Formula; Symmetry; System; Functional; Remark; Highest optical phonon frequency at Γ [cm-1]; expt.
wurtzite SiGe; P63mc; +3.6% biaxial strain in the (0001) plane, other dimensions held; GFN1-xTB (tight binding); without LO-TO splitting; 296; Si0.5Ge0.5 (diamond-type random alloy, Fd-3m): highest zone-centre phonon = 490 cm⁻¹ (film, 300 K, Raman scattering)
GeCuPF; P4/mmm; -; PET-MAD-S 1.6 (machine-learned potential); without LO-TO splitting; 437; -
InGaSe2; I222; -; PET-OMAD-S (machine-learned potential); without LO-TO splitting; 248; -
TaAg; P4/nmm; -; rev-vdW-DF2; without LO-TO splitting; 163; -
TaNbN2; P-6m2; -; DFT (PBEsol); without LO-TO splitting; 618; -
ScH2F; P4/mmm; -; AM05; without LO-TO splitting; 1436; -
PbF4; -; sheet; PET-OMat-S (machine-learned potential); without LO-TO splitting; 604; -
Nb2CIn MAX phase; -; -; DFT (r2SCAN); without LO-TO splitting; 625; -
zinc blende ZnTe; -; -; DFT (PBEsol); without LO-TO splitting; 182; highest zone-centre phonon = 177 cm⁻¹ (zinc blende, single crystal, 300 K, off-resonance Raman)
Li4GeSiP4; Amm2; -; SevenNet-l3i5 (machine-learned potential); "doubtful: it relaxed to a cell whose proportions differ from the given one's by over 8%; without LO-TO splitting"; 511; -
MgLu2Al; Fm-3m; -; DFT (PBEsol); without LO-TO splitting; 246; -
TaSbO5; P2/m; -; MACE-MPA-0 (machine-learned potential); without LO-TO splitting; 857; -
WMoS2Te2; P-6m2; +1% uniaxial strain along [0001]; PBE+D3(BJ); without LO-TO splitting; 432; -
D022 tantalum trialuminide; -; -; optB88-vdW; without LO-TO splitting; 346; -
half-Heusler yttrium platinum bismuth; -; -3% biaxial strain in the (111) plane; DFT (PBEsol); without LO-TO splitting; 177; -
GaAl2; P-3m1; +2.4% biaxial strain in the (0001) plane; DFT (PBEsol); "doubtful: the k-mesh, or the interpolation on it, may be too coarse; without LO-TO splitting"; 280; -
SnGeSe4; -; 2D sheet, +2.4% biaxial strain in its plane; DFT (PBEsol); without LO-TO splitting; 273; -
ZnHgI4; P-4m2; +1.2% biaxial strain in the (001) plane; PET-OMat-S+D3(BJ) (machine-learned potential); without LO-TO splitting; 191; -
HfGeO4; Cmmm; -; DFT (PBE); without LO-TO splitting; 774; -
PbNbO3; Pm-3m; -; MACE-MPA-0 (machine-learned potential); without LO-TO splitting; 409; -
Ga2TeS; P-6m2; +1.5% biaxial strain in the (0001) plane; PBE+D3(BJ); "doubtful: differences from other cells or methods may come from unequal k-meshes, smearings or other settings; without LO-TO splitting"; 298; -
TiNiGe2Si2; F222; -; SevenNet-0 (machine-learned potential); without LO-TO splitting; 273; -
TiTaRu4; F-43m; -; MACE-MPA-0 (machine-learned potential); without LO-TO splitting; 331; -
bismuth triselenide (Bi2Se3); -; 2D sheet; PET-MAD-S 1.6 (machine-learned potential); without LO-TO splitting; 183; -